As measured, ScPd3 (Pm-3m) has a volume of 15.63 Å³/atom (diffraction). With LDA, we obtain for AuCu3-type ScPd3 a volume of 14.9 Å³ per atom.
Measurements on LaTe (Fm-3m) find a volume of 33.22 Å³/atom (diffraction). Calculations on rock-salt lanthanum monotelluride (Fm-3m) with MACE-MPA-0 (machine-learned potential) yield a volume of 34.1 Å³ per atom.
As measured, CaMg2As2 (P-3m1) has a volume of 23.26 Å³/atom (diffraction). Calculations on CaMg2As2 (P-3m1) with PBEsol yield a volume of 22.9 Å³ per atom.
Calculations on ordered Ge0.25Si0.75 (P-4m2) (+1.2% biaxial strain in the (110) plane) with r2SCAN yield a volume of 21.0 Å³ per atom.